DFT results

crystal	space group	system	theory	cell volume per atom [Å³/atom]	observed
NbOF2	P4/mmm	-	PBE	17	-
cubic perovskite lead hafnium oxide	-	started as Pmmm	vdW-DF-cx	14	PbHfO3 (Pbam): volume = 14.10 Å³/atom (100 K, diffraction)
monoclinic NbTi₂ZrSi₈	Pm, #6	+1% uniaxial strain along [100]	PET-OMAD-S (machine-learned potential)	15	-
tetragonal Al₃W	I4/mmm, #139	-	PET-OMAD-S (machine-learned potential)	15	-
rhombohedral tetraaluminium tricarbide	-	-	r²SCAN	11	volume = 11.42 Å³/atom (diffraction)
Rh5B4	P63/mmc	at 5 GPa	PET-OMat-S (machine-learned potential)	11	Rh5B4 (P63/mmc) at ambient pressure: volume = 10.72 Å³/atom (diffraction)
tetragonal TaGaBa₂O₆	P4/mmm, #123	+2.4% biaxial strain in the (100) plane	r²SCAN	14	-
orthorhombic NiLi₂O₂	Immm, #71	-	r²SCAN	9	volume = 9.39 Å³/atom (diffraction)